crystal & space group & method & result & experimental value \\
\hline
BiSbSeS$_2$ & No. 160 & PET-OMat-S+D3(BJ) (machine-learned potential) & isotropic shear modulus μ (Hill approximation) 18.45 GPa; polycrystalline Young's modulus (Hill) 46.99 GPa; C$_{11}$ 81.65 GPa; C$_{12}$ 28.08 GPa; C$_{13}$ 23.29 GPa; C$_{33}$ 32.95 GPa & - \\
In$_6$As$_3$Sb$_2$P & No. 157 & r2SCAN+D3(BJ) & isotropic shear modulus μ (Hill approximation) 25.05 GPa; polycrystalline Young's modulus (Hill) 64.93 GPa; maximum phonon frequency at Γ (simulation cell) 317.5 1/cm; ΔH$_{mix}$ relative to In$_2$AsSb (P3m1) and In$_2$AsP (P3m1) -4.147 meV atom⁻¹; Poisson's ratio (Voigt–Reuss–Hill average) 0.296; empirically predicted hardness H$_V$ 3.783 GPa & - \\
In$_2$Al$_2$P$_3$Sb & No. 38 & PET-OMAD-S (machine-learned potential) & isotropic shear modulus μ (Hill approximation) 29.66 GPa; polycrystalline Young's modulus (Hill) 77.10 GPa; Poisson's ratio (Voigt–Reuss–Hill average) 0.300; empirically predicted hardness H$_V$ 4.478 GPa; isotropic aggregate V$_P$ 4.987 km/s; isotropic aggregate V$_S$ 2.667 km/s & - \\
TiWO$_5$ & No. 31 & PET-MAD-S 1.6 (machine-learned potential) & isotropic shear modulus μ (Hill approximation) 51.57 GPa; polycrystalline Young's modulus (Hill) 138.0 GPa; Poisson's ratio (Voigt–Reuss–Hill average) 0.338; isotropic aggregate V$_P$ 6.107 km/s; isotropic aggregate V$_S$ 3.021 km/s; Debye temperature derived from elastic moduli 428.4 K & - \\
YTaO4 & P21 & MACE-MPA-0 (machine-learned potential) & isotropic shear modulus μ (Hill approximation) 76.67 GPa; polycrystalline Young's modulus (Hill) 197.9 GPa; maximum phonon frequency at Γ (simulation cell) 761.5 1/cm; Poisson's ratio (Voigt–Reuss–Hill average) 0.290; isotropic aggregate V$_P$ 5.879 km/s; isotropic aggregate V$_S$ 3.195 km/s & YTaO4 (P2/c): Young's modulus 182 GPa (film, nanoindentation) \\
rhombohedral C2 Ga1 V1 & No. 160 & MACE-MPA-0 (machine-learned potential) & isotropic shear modulus μ (Hill approximation) 59.93 GPa; polycrystalline Young's modulus (Hill) 160.2 GPa; C$_{11}$ 271.5 GPa; C$_{12}$ 126.1 GPa; C$_{13}$ 98.50 GPa; C$_{33}$ 279.0 GPa & - \\
CoNiCuPd & Pmm2 & EAM (force field) & isotropic shear modulus μ (Hill approximation) 47.39 GPa; polycrystalline Young's modulus (Hill) 128.1 GPa; maximum phonon frequency at Γ (simulation cell) 276.8 1/cm; ΔH$_{mix}$ relative to CoNiCu$_2$ (Pmm2) and CoNiPd$_2$ (Pmm2) 0.501 meV atom⁻¹; Poisson's ratio (Voigt–Reuss–Hill average) 0.352; isotropic aggregate V$_P$ 4.633 km/s & - \\
Ag$_3$Pb & No. 225 & EAM (force field) & isotropic shear modulus μ (Hill approximation) 12.30 GPa; polycrystalline Young's modulus (Hill) 35.31 GPa; maximum phonon frequency at Γ (simulation cell) 124.4 1/cm; Poisson's ratio (Voigt–Reuss–Hill average) 0.435 & - \\
TiNbSi$_4$ & No. 11 & SevenNet-0 (machine-learned potential) & isotropic shear modulus μ (Hill approximation) 43.86 GPa; polycrystalline Young's modulus (Hill) 119.7 GPa; Poisson's ratio (Voigt–Reuss–Hill average) 0.364; isotropic aggregate V$_P$ 6.584 km/s; isotropic aggregate V$_S$ 3.040 km/s; Debye temperature derived from elastic moduli 415.7 K & - \\
InGa$_2$Al$_2$As$_5$ & No. 160 & PET-OMat-S+D3(BJ) (machine-learned potential) & isotropic shear modulus μ (Hill approximation) 35.19 GPa; polycrystalline Young's modulus (Hill) 89.52 GPa; C$_{11}$ 117.2 GPa; C$_{12}$ 41.51 GPa; C$_{13}$ 34.70 GPa; C$_{33}$ 132.8 GPa & - \\
CoPdPtNi & Pm & PET-OMat-S (machine-learned potential) & isotropic shear modulus μ (Hill approximation) 85.14 GPa; polycrystalline Young's modulus (Hill) 218.4 GPa; maximum phonon frequency at Γ (simulation cell) 237.4 1/cm; ΔH$_{mix}$ relative to CoPt$_2$Ni (Cmmm) and CoPd$_2$Ni (Cmmm) -10.73 meV atom⁻¹; Poisson's ratio (Voigt–Reuss–Hill average) 0.283; isotropic aggregate V$_P$ 4.633 km/s & - \\
SnZnSe$_2$ & No. 160 & PET-MAD-S 1.6+D3(BJ) (machine-learned potential) & isotropic shear modulus μ (Hill approximation) 18.03 GPa; polycrystalline Young's modulus (Hill) 45.04 GPa; C$_{11}$ 77.69 GPa; C$_{12}$ 26.43 GPa; C$_{13}$ 8.80 GPa; C$_{33}$ 43.36 GPa & - \\
ordered Sc$_{0.5}$Ga$_{0.5}$N & No. 156 & MACE-MPA-0 (machine-learned potential) & isotropic shear modulus μ (Hill approximation) 42.79 GPa; polycrystalline Young's modulus (Hill) 113.0 GPa; C$_{11}$ 170.5 GPa; C$_{12}$ 71.96 GPa; C$_{13}$ 73.00 GPa; C$_{33}$ 170.3 GPa & - \\
TaVRu$_2$ & No. 123 & PET-MAD-S 1.6 (machine-learned potential) & isotropic shear modulus μ (Hill approximation) 62.15 GPa; polycrystalline Young's modulus (Hill) 169.0 GPa; C$_{11}$ 351.6 GPa; C$_{12}$ 110.8 GPa; C$_{13}$ 144.4 GPa; C$_{33}$ 304.9 GPa & - \\
ordered PbSe$_{0.2}$Te$_{0.8}$ & No. 166 & MACE-MPA-0 (machine-learned potential) & isotropic shear modulus μ (Hill approximation) 20.83 GPa; polycrystalline Young's modulus (Hill) 53.11 GPa; C$_{11}$ 65.55 GPa; C$_{12}$ 22.14 GPa; C$_{13}$ 30.38 GPa; C$_{33}$ 57.50 GPa & - \\
In2SeS & R3m & MACE-MPA-0+D3(BJ) (machine-learned potential) & isotropic shear modulus μ (Hill approximation) 15.44 GPa; polycrystalline Young's modulus (Hill) 38.84 GPa; C$_{11}$ 73.60 GPa; C$_{12}$ 28.27 GPa; C$_{13}$ 8.50 GPa; C$_{33}$ 31.91 GPa & - \\
HgZnSeS & P3m1 & GGA-PBE & isotropic shear modulus μ (Hill approximation) 18.84 GPa; polycrystalline Young's modulus (Hill) 50.28 GPa; C$_{11}$ 70.21 GPa; C$_{12}$ 37.85 GPa; C$_{13}$ 35.11 GPa; C$_{33}$ 104.5 GPa & - \\
Zn6TeS2Se3 & C2 & Stillinger-Weber (force field) & isotropic shear modulus μ (Hill approximation) 33.20 GPa; polycrystalline Young's modulus (Hill) 87.07 GPa; maximum phonon frequency at Γ (simulation cell) 430.0 1/cm; ΔH$_{mix}$ relative to Zn$_2$SSe (P$\bar{4}$m2) and Zn$_2$TeSe (P$\bar{4}$m2) 8.600 meV atom⁻¹; Poisson's ratio (Voigt–Reuss–Hill average) 0.311; isotropic aggregate V$_P$ 4.935 km/s & - \\
Ga$_3$Al$_2$As$_4$P & No. 8 & GFN1-xTB (tight binding) & isotropic shear modulus μ (Hill approximation) 31.28 GPa; polycrystalline Young's modulus (Hill) 80.42 GPa; maximum phonon frequency at Γ (simulation cell) 387.8 1/cm; ΔH$_{mix}$ relative to Ga$_3$Al$_2$P$_5$ (Cm) and Ga$_3$Al$_2$As$_5$ (Cm) -13.77 meV atom⁻¹ & - \\
CsKSnCl$_6$ & No. 216 & GGA-PBEsol & isotropic shear modulus μ (Hill approximation) 6.54 GPa; polycrystalline Young's modulus (Hill) 16.69 GPa; maximum phonon frequency at Γ (simulation cell) 296.7 1/cm; Poisson's ratio (Voigt–Reuss–Hill average) 0.276; isotropic aggregate V$_P$ 2.575 km/s; isotropic aggregate V$_S$ 1.432 km/s & - \\
ordered Zr$_{0.5}$Ti$_{0.5}$Si & No. 31 & SevenNet-0 (machine-learned potential) & isotropic shear modulus μ (Hill approximation) 63.28 GPa; polycrystalline Young's modulus (Hill) 164.7 GPa & - \\
NaHg$_2$SI & No. 123 & PET-OMAD-S (machine-learned potential) & isotropic shear modulus μ (Hill approximation) 7.23 GPa; polycrystalline Young's modulus (Hill) 19.85 GPa; maximum phonon frequency at Γ (simulation cell) 295.5 1/cm & - \\
SrZn$_2$Si$_2$ & No. 44 & MACE-MPA-0 (machine-learned potential) & isotropic shear modulus μ (Hill approximation) 23.48 GPa; polycrystalline Young's modulus (Hill) 61.96 GPa & - \\
Al$_2$Ga$_4$P$_2$As$_3$Sb & No. 8 & GFN1-xTB (tight binding) & isotropic shear modulus μ (Hill approximation) 29.22 GPa; polycrystalline Young's modulus (Hill) 75.95 GPa; maximum phonon frequency at Γ (simulation cell) 362.6 1/cm; ΔH$_{mix}$ relative to Ga$_6$P$_2$As$_3$Sb (Cm) and Al$_6$P$_2$As$_3$Sb (Cm) -29.21 meV atom⁻¹; Poisson's ratio (Voigt–Reuss–Hill average) 0.300; empirically predicted hardness H$_V$ 4.412 GPa & - \\